hexagonal N4NbTa2Zr (space group P-6m2, No. 187), neutral Nb vacancy, 32-atom supercell | AM05 | density of states within about 0.4 eV of the Fermi energy: 0.340 states/eV per atom
CrMoCN (space group P3m1) | PET-OMat-S (machine-learned potential) | stiffness matrix element C44: 239.7 GPa | VRH Poisson's ratio: 0.234 | vL (polycrystal): 8.550 km/s | shear sound speed (polycrystalline): 5.041 km/s | ΘD (elastic): 788.6 K
monoclinic Ag8CaSr3 (space group C2, No. 5) | DFT (PBEsol) | density of states within about 0.4 eV of the Fermi energy: 0.391 states/eV per atom | E_mix (ref. CaAg2 and SrAg2, both Imma): 4.167 meV atom⁻¹
Sr8AuN4 (space group R-3m) | r2SCAN meta-GGA | density of states within about 0.4 eV of the Fermi energy: 0.232 states/eV per atom
Sc4GaC2Bi (space group P-6m2), (11-20) surface, 8.4 Å film | DFT (PBEsol) | work function: 2.94 eV
monoclinic Au2Ga4Sr3 (space group C2/m, No. 12) | HSEsol | theoretical band gap: 0.00 eV
rhombohedral C7Si5Ti2 (space group R3m, No. 160), P atom occupying a Si lattice site (site 2 of 5), 5% P substitution | HSE06 hybrid DFT (remark: doubtful: the k-mesh, or the interpolation on it, may be too coarse) | theoretical largest Eg near the Fermi energy: 1.560 eV
tetragonal Co3Ta (space group I4/mmm, No. 139), (1 0 0) surface plane, 9.0 Å thick layer | DFT (PBEsol) | work function: 4.64 eV
Cr4CuTe8 (space group F-43m) | AM05 | magnetic moment per atom: 0.81 μ_B/atom
Co3Ni3Cu4 (space group P3m1), Ir substituting for Co (next to 9 Co and 3 Cu), 16.7% Ir | DFT (PBEsol) | density of states within about 0.4 eV of the Fermi energy: 0.882 states/eV per atom | spin polarisation in the vicinity of the Fermi level: -38.98 % | net magnetic moment of the simulation cell (spin only): 11.37 μB | largest single-site spin moment (m_max): 1.759 μB
AgPdSr2, (110)-oriented film, approximately 13 Å thick, with Cu on the outermost Ag sites | GAM (remark: doubtful) | density of states within about 0.2 eV of the Fermi energy: 0.496 states/eV per atom
cubic InMgRhZr (space group F-43m, No. 216), (1 1 0) surface plane, 7.0 Å thick layer | MS-B86bl | work function: 3.75 eV
triclinic AsFeO4 (space group P-1, No. 2) | HSE06 hybrid DFT | theoretical largest Eg near the Fermi energy: 4.143 eV | theoretical energy separation between the highest filled and lowest empty states: 4.143 eV | largest single-site spin moment (m_max): 4.076 μB; vs observed: AsFeO4 (P21/c): ordered moment 4.01 μB (for Fe, 4.2 K, time-of-flight neutron powder diffraction)
tetragonal AlCa2Ga4Zn3 (space group P-4m2, No. 115), neutral Zn self-interstitial, 30-atom supercell | r2SCAN meta-GGA | density of states within about 0.4 eV of the Fermi energy: 0.226 states/eV per atom
tetragonal Rh2Sn2Sr (space group I4/mmm, No. 139), (1 0 1) surface plane, 8.2 Å thick layer | HSE06 hybrid DFT | work function: 3.94 eV
tetragonal HfPb2Pt5 (space group I4/mmm, No. 139) | rSCAN (remark: doubtful: it includes the strain energy of another functional's geometry) | E_mix (ref. Hf3Pb and Pt3Pb, both Pm-3m): -193.5 meV atom⁻¹
YCu3P2 (space group P-3m1), Zn substituting for Cu (7-fold site), 8.33% Zn | DFT (PBEsol) (remark: doubtful: the cells may differ in a second way, such as a distortion that only some of them made, so their differences needn't come from the stated change) | density of states within about 0.4 eV of the Fermi energy: 0.204 states/eV per atom
orthorhombic Al2As3B3Sb2 (space group Imm2, No. 44), (0 1 0) surface plane, 7.5 Å thick layer | HSE06 hybrid DFT (remark: doubtful: the cells may differ in a second way, such as a distortion that only some of them made, so their differences needn't come from the stated change) | work function: 4.43 eV
monoclinic Hf2Ni2Si6TiW (space group Cm, No. 8) | DFT-LDA | density of states within about 0.4 eV of the Fermi energy: 0.565 states/eV per atom
orthorhombic HgSeTe3Zn3 (space group Amm2, No. 38), neutral Te vacancy (next to 1 Hg and 3 Zn), 32-atom cell, chemical potentials of the pure elements | DFT (PBEsol) | formation energy: 1.59 eV
monoclinic MgSe2Zn (space group Cm, No. 8), neutral Mg vacancy (site 2 of 2), biaxial ε∥ = +0.8% in (10-10) ({211} in cubic indices), 32 atoms/cell | HSE06 hybrid DFT | theoretical largest Eg near the Fermi energy: 2.548 eV | theoretical energy separation between the highest filled and lowest empty states: 0.000 eV
beta-cristobalite SiO2 (space group I-42d) | evGW@r2SCAN | theoretical largest Eg near the Fermi energy: 9.884 eV | theoretical energy separation between the highest filled and lowest empty states: 9.884 eV; vs observed: SiO2 (phase not stated): band gap 9.0 eV (300 K)
orthorhombic Be2Hf (space group Cmmm, No. 65) | PET-OMAD-S (machine-learned potential) | atomic volume: 12.9 Å³/atom
cubic GePtRh (space group F-43m, No. 216), (1 1 0) surface plane, 8.1 Å thick layer | DFT (PBEsol) | density of states within about 0.2 eV of the Fermi energy: 0.506 states/eV per atom